Simulation summary

| formula | space group | measured | functional | cell volume per atom [Å3/atom] |
|---|---|---|---|---|
| LiFeF4 | Cmc21 | - | r²SCAN+U | 11.8 |
| Na2Mn3O6 | C2/m | - | r²SCAN+U | 11.1 |
| NaCuF4 | P21/c | - | r2SCAN meta-GGA | 12.1 |
| VCrB | Cmcm | - | GGA-PBE | 10.0 |
| LiYZr2O6 | Pmc21 | - | r2SCAN meta-GGA | 12.3 |
| MgBeSiO4 | I-4 | - | r2SCAN meta-GGA | 10.4 |
| tetragonal zircon bismuth vanadate | - | volume 14.63 Å³/atom (diffraction) | r2SCAN meta-GGA | 14.3 |
| Cs4CrP3 | I4/m | - | r²SCAN+rVV10 | 34.3 |
| Rb2TaBr6 | I4/mmm | - | r²SCAN+rVV10 | 32.1 |
| Co3Se2S | Pmmn | - | r2SCAN meta-GGA | 19.7 |
| SrAgSF | P4/nmm | - | r²SCANh | 18.8 |
| Ag4SiO4 (silver orthosilicate) | P42/n | volume 14.75 Å³/atom (diffraction) | GGA-PBE | 15.2 |
| LiTl2Br6 | P-1 | - | r²SCAN+rVV10 | 29.9 |
| Y3GaGe | Cmmm | - | r2SCAN meta-GGA | 24.9 |
| NiCoPt2O6 | R3 | - | HSE06 hybrid DFT | 10.6 |
| Cu2Hg(CN)4 | P1 | - | r²SCAN+rVV10 | 15.6 |
| AuO | P21/c | - | r2SCAN meta-GGA | 14.8 |
| KMn2SbTe | I4mm | - | r²SCAN+rVV10 | 28.5 |
| Cs3CoFeO5 | C2221 | - | r²SCAN+U | 20.7 |
| SrAgP | P63/mmc | - | HSEsol | 22.7 |
| Hf3Nb2Ga4 | P63/mcm | - | r2SCAN meta-GGA | 17.7 |
| SrIrTcO6 | P-31c | - | r2SCAN meta-GGA | 13.9 |
| Li5Nd4LuSe2S8 | P-1 | - | r2SCAN meta-GGA | 22.3 |
| Mn3Ni5Be8 | I4/mmm | - | r²SCAN+rVV10 | 9.4 |
| CuPt-ordered InAlP2 | R3m | - | r2SCAN meta-GGA | 23.0 |
| Na2Li5Cu2Cl11 | P-1 | - | r2SCAN meta-GGA | 20.9 |
| Ca3Ni3Pt2O12 | C2/m | - | r2SCAN meta-GGA | 12.8 |
| NiBe2 | Pnma | - | r2SCAN meta-GGA | 8.4 |
| BaCu2P4 | Fddd | - | r²SCAN+rVV10 | 18.5 |
| Li5Co2F12 | P312 | - | r²SCAN+U | 9.3 |
| TiTcS2Br2 | Imm2 | - | r2SCAN meta-GGA | 21.1 |
| Sc3Hg4C | Immm | - | r2SCAN meta-GGA | 19.8 |